Calculated properties

According to rigid-ion Morse (force field), ilmenite-type ZnGeO3 [R-3] (-2.4% biaxial strain in the (0001) plane) has a volume of 9.4 Å³ per atom.

At the HSE06 level, Co3InC [Pm-3m] (remark: doubtful: the cells may be in different spin or electronic states, so their differences needn't come from the stated change) shows a volume of 10.7 Å³ per atom.

According to PBEsol, trigonal SnHgPbS3 [P3m1, #156] has a volume of 23.1 Å³ per atom.

According to LDA, trigonal Ga2In2AsP3 [P3m1, #156] has a volume of 23.0 Å³ per atom.

According to PBEsol, cubic Hf4GeC3 [Pm-3m, #221] has a volume of 14.0 Å³ per atom.

According to r2SCAN, BeO [P42/mnm] (-2% biaxial strain in the (110) plane) has a volume of 6.9 Å³ per atom. Experiment gives unstrained BeO (P42/mnm) a volume of 6.97 Å³/atom (diffraction).

At the PET-OMat-S (machine-learned potential) level, trigonal ZrCu2P2 [P-3m1, #164] (+3% strain applied along the [0001] axis) shows a volume of 15.8 Å³ per atom.

According to rev-vdW-DF2, α-O [C2/m] has a volume of 17.6 Å³ per atom.

According to LDA, tetragonal PdMoTiHf [P4mm, #99] has a volume of 16.0 Å³ per atom.

According to rev-vdW-DF2, trigonal RhKTe2 [P-3m1, #164] has a volume of 28.9 Å³ per atom.

According to PET-OMat-S+D3(BJ) (machine-learned potential), CsSnTeS2 [P1] has a volume of 35.1 Å³ per atom.

At the MACE-MPA-0 (machine-learned potential) level, hexagonal Ni3La2Ge [P-6m2, #187] (+1% (0001) biaxial strain) shows a volume of 20.5 Å³ per atom.

According to PBEsol, cubic InNi4Nd [F-43m, #216] has a volume of 14.2 Å³ per atom.

At the LDA level, monoclinic Sn2S3Te [C2/m, #12] shows a volume of 24.8 Å³ per atom.

At the MACE-MPA-0 (machine-learned potential) level, monoclinic Al5N2Sb2P [Cm, #8] (remark: doubtful: it relaxed to a cell whose proportions differ from the given one's by over 8%) shows a volume of 18.3 Å³ per atom.

According to GFN1-xTB (tight binding), germanium has a volume of 24.4 Å³ per atom. In experiments on it, the volume is 22.64 Å³/atom (298 K, diffraction).

According to HSE06, cubic Sr3GeO5 [P-43m, #215] (pressure: 5 GPa) has a volume of 15.8 Å³ per atom.

According to PET-MAD-S 1.6 (machine-learned potential), In2BP3 [I-4m2] (-1% biaxial strain in the (001) plane) has a volume of 20.1 Å³ per atom.

According to r2SCAN+SOC, tetragonal In2Cu2Pd2TiZr [P-4m2, #115] has a volume of 16.4 Å³ per atom.

According to vdW-DF-C09, tetragonal Sc2AgAsSe2 [I-4m2, #119] has a volume of 27.2 Å³ per atom.

According to MACE-MPA-0 (machine-learned potential), triclinic TlTeS [P1, #1] (+2.25% (001) biaxial strain) has a volume of 33.9 Å³ per atom.

At the SCAN level, orthorhombic Ag2GeSiS4 [Fmm2, #42] shows a volume of 21.4 Å³ per atom.

At the PBEsol level, orthorhombic InAuCo [Imma, #74] shows a volume of 17.8 Å³ per atom.

At the PET-MAD-S 1.6+D3(BJ) (machine-learned potential) level, SC16 gallium monoarsenide shows a volume of 20.7 Å³ per atom. In experiments on GaAs (F-43m), the volume is 22.59 Å³/atom (diffraction).